DFT results

- SiC [P-6m2], started as P-6m2: rev-vdW-DF2 elastic stiffness constant C33 31.21 GPa, elastic stiffness constant C44 12.52 GPa, Voigt-Reuss-Hill Poisson ratio ν_VRH 0.232; vs observed: SiC (α, wurtzite, P63mc): Poisson's ratio 0.16
- InB3N2As2 [R3m], at 16 GPa: GFN1-xTB (tight binding) calculated band gap 0.00 eV
- ordered Mg0.25Cd0.25Zn0.5O [P3m1]: HSE06@PBE calculated band gap 1.91 eV
- alpha-Ti [P63/mmc], at 8 GPa: MACE-MPA-0 (machine-learned potential) volume per atom 16.4 Å³/atom; vs observed: Ti (P63/mmc) at ambient pressure: volume 17.66 Å³/atom (diffraction)
- ordered Ge1.5Sn1.5N4 [P-6], -2.4% biaxial strain in the (0001) plane: PET-MAD-S 1.6 (machine-learned potential) total energy per atom referenced to zero strain 12.09 meV atom⁻¹, mean in-plane stress (negative in compression) -5.574 GPa
- ordered In0.5Al0.5P [P-4m2]: GW (G0W0 from PBEsol) calculated band gap 2.17 eV; vs observed: In0.5Al0.5P (alloy, F-43m): smallest direct gap 2.69 eV (film, 5 K)
- CaPbZr2O6 [P4mm]: SevenNet-0 (machine-learned potential) wavenumber of the lowest-lying optical phonon at the Brillouin zone centre (negative if imaginary) -46.09 cm-1
- Sn3Ge2Si [Imm2]: PBEsol formation energy from the elements 0.05 eV/atom
- ordered RbCaCl2.5Br0.5 [Cmmm]: PBEsol (remark: doubtful) m_h* (harmonic average over directions) 1.570 m0
- rutile FeF2, +1% uniaxial strain along [001]: r2SCAN0 magnetic moment per atom 0.00 μB/atom; vs observed: FeF2 (amorphous): saturation moment per atom 1.3 μB (film, approximate; saturated at high field, below 21 K, magnetization)
- rock-salt ZrN [Fm-3m]: vdW-DF calculated band gap 0.00 eV; vs observed: band gap 0 eV (NaCl type, a metal, no gap)
- Ba3ZrSn2O9 [P-3m1]: MACE-MPA-0 (machine-learned potential) Hill-averaged shear modulus G_H 82.50 GPa, polycrystalline Young's modulus (Hill) 205.9 GPa, elastic stiffness constant C11 244.3 GPa, elastic stiffness constant C12 80.03 GPa, elastic stiffness constant C13 82.68 GPa, elastic stiffness constant C33 244.8 GPa
- MgCdZrGeO6 [R3]: PBEsol m_h* (harmonic average over directions) 1.995 m0
- Pb2GeSi5 [Cm]: PBEsol volume per atom 24.4 Å³/atom
- RbLuSe2 [R-3m], -1.5% uniaxial strain along [0001]: PBE total energy per atom referenced to zero strain 1.280 meV atom⁻¹, stress along the uniaxial loading direction (positive for tension) -0.893 GPa
- ordered Ge0.5Si0.5C [R3m], -1% biaxial strain in the (11-20) plane: PET-OMAD-S (machine-learned potential) volume per atom 10.9 Å³/atom
- YSc4InN6 [Amm2], +2.4% biaxial strain in the (001) plane, other dimensions held: r2SCAN average nearest-neighbor distance 2.178 Å, smallest first-neighbour distance of indium 2.250 Å, largest In–ligand distance in the first coordination shell 2.364 Å
- marcasite-type FeSe2 [Pnnm], +2% biaxial strain in the (010) plane: LDA+U volume per atom 16.4 Å³/atom; vs observed: unstrained FeSe2 (Pnnm): volume 16.48 Å³/atom (50 K, diffraction)
- ordered Zr0.25Hf0.75O2 [P2/m]: r2SCAN wavenumber of the lowest-lying optical phonon at the Brillouin zone centre (negative if imaginary) 79.99 cm-1
- MgCdHF3 [Cmcm], +0.5% biaxial strain in the (001) plane: PBEsol (remark: doubtful) m_h* (harmonic average over directions) 2.400 m0
- Hg6SSe5 [P3m1]: PET-MAD-S 1.6 (machine-learned potential) elastic stiffness constant C44 12.39 GPa, Voigt-Reuss-Hill Poisson ratio ν_VRH 0.363, longitudinal wave velocity of the polycrystalline aggregate 2.940 km s⁻¹, transverse sound velocity v_t of the polycrystalline aggregate 1.364 km s⁻¹, Debye characteristic temperature from elastic data 148.6 K
- LaLuV2O8 [I-4m2]: HSE06 calculated band gap 4.44 eV
- WTiCN [P-3m1], -0.75% biaxial strain in the (0001) plane: PBEsol density of states at the Fermi level 0.707 states/eV per atom, total energy per atom referenced to zero strain 1.901 meV atom⁻¹, mean in-plane stress (negative in compression) -4.000 GPa
- AlGaNAs [Pc]: PET-MAD-S 1.6 (machine-learned potential) volume per atom 17.4 Å³/atom